{"compound": "K₂Sn₂Se₅", "space_group": "C2/c, #15", "method": "DFT (PBEsol)", "remark": "doubtful: it includes the strain energy of another functional's geometry", "formation energy [eV per atom]": -0.72}
{"compound": "Pt₂Cu₃", "space_group": "I4/mmm, #139", "method": "DFT (PBE)", "formation energy [eV per atom]": -0.07}
{"compound": "YNbSe₂Te₂", "space_group": "P6̄m2, #187", "method": "PBE+D3(BJ)", "formation energy [eV per atom]": -0.78}
{"compound": "PbBi₂HfO₆", "space_group": "Pmm2, #25", "method": "r2SCAN meta-GGA", "formation energy [eV per atom]": -1.79}
{"compound": "ZrSiO₄", "space_group": "F4̄3m, #216", "method": "DFT (PBE)", "formation energy [eV per atom]": -3.00, "experimental value": "ZrSiO4 (I41/amd): formation enthalpy -2034 kJ/mol"}
{"compound": "ordered ZnS₀.₈Se₀.₂", "space_group": "R3m, #160", "method": "MACE-MPA-0 (machine-learned potential)", "formation energy [eV per atom]": -0.79}
{"compound": "ordered W₀.₅Mo₀.₅Se₂", "space_group": "P6̄m2, #187", "method": "DFT (PBE)", "remark": "doubtful: it includes the strain energy of another functional's geometry", "formation energy [eV per atom]": -0.57}
{"compound": "Ni₃AgCuIn", "space_group": "P3m1, #156", "method": "MACE-MPA-0 (machine-learned potential)", "formation energy [eV per atom]": 0.08}
{"compound": "TiTaSi₂", "space_group": "Pmm2, #25", "method": "r2SCAN meta-GGA", "remark": "doubtful: it includes the strain energy of another functional's geometry", "formation energy [eV per atom]": -0.38}
{"compound": "HfPtSi", "space_group": "Pnma, #62", "method": "PET-OMAD-S (machine-learned potential)", "formation energy [eV per atom]": -1.17}
{"compound": "HfNb₃O₈", "space_group": "Cmmm, #65", "method": "DFT (PBE)", "formation energy [eV per atom]": -2.72}
{"compound": "PbSb2Te4", "system": "sheet", "method": "r2SCAN meta-GGA", "formation energy [eV per atom]": -0.22}
{"compound": "LiFe₅O₄F₈", "space_group": "Cmmm, #65", "method": "PBE+U", "formation energy [eV per atom]": -2.37}
{"compound": "Ga3Al3N2As4", "space_group": "P3m1", "method": "MACE-MPA-0 (machine-learned potential)", "formation energy [eV per atom]": -0.32}
{"compound": "NbNBr", "space_group": "Pmn2₁, #31", "method": "TPSS", "remark": "doubtful: it includes the strain energy of another functional's geometry", "formation energy [eV per atom]": -0.80}
{"compound": "tetragonal SrTiO₃", "space_group": "I4/mcm, #140", "method": "SevenNet-0 (machine-learned potential)", "formation energy [eV per atom]": -3.18, "experimental value": "SrTiO3 (Pm-3m): formation enthalpy -1671 kJ/mol (298 K, Kubaschewski's thermochemical tables)"}
{"compound": "CdSnS2", "space_group": "P4mm", "method": "SCAN", "remark": "doubtful: it includes the strain energy of another functional's geometry", "formation energy [eV per atom]": -0.33}
{"compound": "HfSnPtSe6", "space_group": "P3m1", "method": "PBE+D3(BJ)", "formation energy [eV per atom]": -0.68}
{"compound": "AuAg₂In", "space_group": "P3m1, #156", "method": "DFT (PBE)", "formation energy [eV per atom]": 0.01}
{"compound": "beta-MnB", "method": "DFT (PBE)", "remark": "doubtful: it includes the strain energy of another functional's geometry", "formation energy [eV per atom]": -0.51, "experimental value": "formation enthalpy -75.31 kJ/mol (298 K)"}
{"compound": "ordered Sc₂IrIn₀.₅Al₀.₅", "space_group": "Pmmm, #47", "method": "PET-OMat-S (machine-learned potential)", "formation energy [eV per atom]": -0.73}
{"compound": "TaWSe₃Te", "space_group": "P3m1, #156", "method": "DFT (PBEsol)", "remark": "doubtful: it includes the strain energy of another functional's geometry", "formation energy [eV per atom]": -0.55}
{"compound": "Pb₂ZrRuO₆", "space_group": "Pmm2, #25", "method": "SevenNet-0 (machine-learned potential)", "formation energy [eV per atom]": -1.69}
{"compound": "Ce₂GaSb₄As", "space_group": "I4mm, #107", "method": "PET-OMat-S (machine-learned potential)", "formation energy [eV per atom]": -0.57}
{"compound": "MoSeTe", "system": "sheet", "method": "SevenNet-0 (machine-learned potential)", "formation energy [eV per atom]": -0.52}
{"compound": "SiGe₂", "space_group": "P3̄m1, #164", "method": "DFT (PBE)", "formation energy [eV per atom]": 0.02}
{"compound": "HfAg₃", "space_group": "P6₃/mmc, #194", "method": "PET-OMat-S (machine-learned potential)", "formation energy [eV per atom]": 0.13}
{"compound": "Mg2Cd4S3Se3", "space_group": "P3m1", "method": "PET-MAD-S 1.6 (machine-learned potential)", "formation energy [eV per atom]": -1.04}
{"compound": "TiAs", "space_group": "P6₃/mmc, #194", "system": "initial symmetry P63/mmc", "method": "DFT (PBE)", "formation energy [eV per atom]": -0.93}
{"compound": "Ti₃Ta₅C₄", "space_group": "P3m1, #156", "method": "SCAN", "remark": "doubtful: it includes the strain energy of another functional's geometry", "formation energy [eV per atom]": -0.57}
{"compound": "Sc₅Al₂N₇", "space_group": "C2/m, #12", "method": "DFT (PBE)", "formation energy [eV per atom]": -1.70}
{"compound": "KScZr₂O₆", "space_group": "P4/mmm, #123", "method": "DFT (PBEsol)", "formation energy [eV per atom]": -2.92}